Simulation summary

We ran PET-OMAD-S (machine-learned potential) on Ta3WSi4C8 [#119] and found that its atomic volume is 12 Å^3/atom.

We ran r²SCAN on InAl5P6 [P3m1] and found that its me* is 0.34 m0.

We ran rev-vdW-DF2 on SiBr3 [C2/m] (remark: without LO-TO splitting) and found that its maximum zone-center phonon frequency (no LO-TO splitting) is 533 cm⁻¹.

When ZnSO4 [#216] (at 1.5 GPa) is calculated with rSCAN, the calculated min. direct gap is 5.346 eV.

When a two-dimensional (2D) nanosheet of AlN is calculated with HSE, the ionization potential is 6.1 eV.

When TiO2 [#154] (+1.5% biaxial strain in the (0001) plane, other dimensions held) is calculated with GFN1-xTB (tight binding), the E_strain is 2.830 meV/atom and the ⟨σ∥⟩ (tension positive) is 1.742 GPa.

We ran GGA-PBEsol on Pd3NiGeSi3 [#6] and found that its enthalpy of formation is -0.6 eV/atom.

When PbTiCl6 [#146] is calculated with PBE+D3(BJ), the bulk modulus K is 14 GPa.

We ran DFT-LDA on ordered Si0.5Ge2.5Sb4 [#6] and found that its density of states within about 0.4 eV of the Fermi energy is 0.318 states/eV per atom.

When VFeIrGe [#216] is calculated with SevenNet-l3i5 (machine-learned potential) (remark: not the ground state), the enthalpy of formation is -0.2 eV/atom.

When alpha-Si3N4 is calculated with HSE06@PBE, the calculated band gap Eg is 6.1 eV. Experimentally, it has an optical gap of 5.6 eV (powder, diffuse reflectance edge).

We ran GGA-PBE on cinnabar HgTe (remark: without LO-TO splitting) and found that its maximum zone-center phonon frequency (no LO-TO splitting) is 167 cm⁻¹. In experiments on HgTe (zinc blende, F-43m), the highest zone-centre phonon is 116 cm⁻¹ (film, 1.5 K, resonant Raman scattering).

We ran rev-vdW-DF2 on In2Ge2O5 [#164] and found that its atomic volume is 14 Å^3/atom.

When NaPS3 [C2/m] is calculated with rev-vdW-DF2 (remark: doubtful), the hole effective mass (harmonic mean over directions) is 1.380 m0.

We ran WC on SiGe2N4 [#122] (-0.5% biaxial strain in the (001) plane) and found that its E_strain is 0.409 meV/atom and its ⟨σ∥⟩ (tension positive) is -1.201 GPa.

We ran GGA-PBE on NaO [P42/mmc] (remark: doubtful: the k-mesh, or the interpolation on it, may be too coarse) and found that its density of states within about 0.2 eV of the Fermi energy is 0.693 states/eV per atom and its mean Fermi velocity ⟨vF⟩ is 2.295 10⁵ m/s.